Simulation summary

1. InScO3 [P3m1, #156]: LAK elastic constant C11 266.0 GPa, elastic constant C12 172.2 GPa, elastic constant C13 95.82 GPa, elastic constant C33 178.5 GPa, elastic constant C44 44.82 GPa
2. MgCuSnGeO6 [R3, #146]: SevenNet-l3i5 (machine-learned potential) elastic constant C11 253.0 GPa, elastic constant C12 145.2 GPa, elastic constant C13 82.04 GPa, elastic constant C33 214.2 GPa, elastic constant C44 -3.84 GPa
3. body-centered cubic aluminum: DFT (PBE) (remark: doubtful: the cell is unstable against strain in DFT) elastic constant C11 47.97 GPa, elastic constant C12 79.77 GPa, elastic constant C44 40.54 GPa
4. tin monosulfide [Fm-3m, #225], fixed GeS cell: DFT-LDA elastic constant C11 354.1 GPa, elastic constant C12 43.57 GPa, elastic constant C44 -26.77 GPa
5. YAl4GaN6 [P3m1, #156]: DFT-LDA (remark: doubtful: the cell is unstable against strain in DFT) elastic constant C11 321.8 GPa, elastic constant C12 115.8 GPa, elastic constant C13 106.0 GPa, elastic constant C33 348.4 GPa, elastic constant C44 -100.8 GPa
6. ZrTaF6 [Fm-3m, #225]: PET-OMat-S (machine-learned potential) elastic constant C11 217.0 GPa, elastic constant C12 23.26 GPa, elastic constant C44 -2.96 GPa
7. Ta5CrN6 [P-31m, #162]: SevenNet-l3i5 (machine-learned potential) elastic constant C11 441.4 GPa, elastic constant C12 204.9 GPa, elastic constant C13 138.0 GPa, elastic constant C33 696.2 GPa, elastic constant C44 -170.7 GPa
8. HgZn2Pb [F-43m, #216]: PET-OMat-S (machine-learned potential) elastic constant C11 29.24 GPa, elastic constant C12 39.30 GPa, elastic constant C44 -62.98 GPa
9. RbMg2AsS [I-4m2, #119]: DFT (PBE) elastic constant C11 50.61 GPa, elastic constant C12 23.10 GPa, elastic constant C13 15.81 GPa, elastic constant C33 70.95 GPa, elastic constant C44 -0.33 GPa
10. PbHgS2 [R3m, #160]: PBE+D3(BJ) (remark: doubtful: the cell is unstable against strain in DFT) elastic constant C11 77.31 GPa, elastic constant C12 55.28 GPa, elastic constant C13 46.83 GPa, elastic constant C33 121.7 GPa, elastic constant C44 -3.29 GPa
11. magnesium hafnate [R3m, #160]: MACE-MPA-0 (machine-learned potential) elastic constant C11 203.4 GPa, elastic constant C12 118.1 GPa, elastic constant C13 64.80 GPa, elastic constant C33 174.8 GPa, elastic constant C44 -30.65 GPa
12. Nb [Fm-3m]: LAK (remark: doubtful: the cell is unstable against strain in DFT) elastic constant C11 31.04 GPa, elastic constant C12 216.9 GPa, elastic constant C44 4.20 GPa
13. LiNbBr3 [P6_3/mmc, #194]: DFT (PBE) elastic constant C11 27.34 GPa, elastic constant C12 29.51 GPa, elastic constant C13 9.07 GPa, elastic constant C33 46.66 GPa, elastic constant C44 -1.30 GPa
14. NiAuIn [P3m1, #156]: SevenNet-0 (machine-learned potential) elastic constant C11 133.7 GPa, elastic constant C12 117.6 GPa, elastic constant C13 96.06 GPa, elastic constant C33 107.8 GPa, elastic constant C44 5.65 GPa
15. AgBiTa2O7 [P4/mmm, #123]: MACE-MPA-0+D3(BJ) (machine-learned potential) elastic constant C11 186.8 GPa, elastic constant C12 -22.25 GPa, elastic constant C13 30.49 GPa, elastic constant C33 96.50 GPa, elastic constant C44 -406.8 GPa
16. MnCoAgSn [F-43m, #216]: SevenNet-l3i5 (machine-learned potential) elastic constant C11 90.12 GPa, elastic constant C12 100.4 GPa, elastic constant C44 35.12 GPa
17. mercury selenide [F-43m, #216], fixed HgS cell: SevenNet-0 (machine-learned potential) elastic constant C11 78.35 GPa, elastic constant C12 78.56 GPa, elastic constant C44 3.06 GPa [experiment: unstrained HgSe (F-43m): C12 = 46.4 GPa (ultrasonic), C44 = 22 GPa (at 300 K, by pulse-echo sound-velocity measurements); unstrained HgSe (cubic, F-43m): C11 = 61 GPa]
18. AlB2Sb2P [P3m1, #156]: MACE-MPA-0 (machine-learned potential) elastic constant C11 71.87 GPa, elastic constant C12 20.95 GPa, elastic constant C13 23.02 GPa, elastic constant C33 64.26 GPa, elastic constant C44 -29.81 GPa
19. CaZnGeSe3 [P-6, #174]: PET-OMat-S (machine-learned potential) elastic constant C11 64.60 GPa, elastic constant C12 50.74 GPa, elastic constant C13 11.71 GPa, elastic constant C33 96.91 GPa, elastic constant C44 -36.61 GPa
20. ruthenium [Im-3m, #229]: DFT (PBEsol) (remark: doubtful: the cell is unstable against strain in DFT) elastic constant C11 61.03 GPa, elastic constant C12 436.9 GPa, elastic constant C44 197.6 GPa
21. zinc orthostannate [Fd-3m, #227], fixed Cd2SnO4 cell: DFT (PBE) elastic constant C11 20.75 GPa, elastic constant C12 71.56 GPa, elastic constant C44 63.25 GPa
22. ZnInGe [F-43m]: DFT-LDA (remark: doubtful: the cell is unstable against strain in DFT) elastic constant C11 54.82 GPa, elastic constant C12 63.10 GPa, elastic constant C44 -22.32 GPa
23. FeCoNi2 [F-43m, #216]: MACE-MPA-0 (machine-learned potential) elastic constant C11 182.2 GPa, elastic constant C12 199.7 GPa, elastic constant C44 156.1 GPa
24. TiRh [Pm-3m, #221], fixed MnRh cell: MACE-MPA-0 (machine-learned potential) elastic constant C11 207.7 GPa, elastic constant C12 245.8 GPa, elastic constant C44 64.47 GPa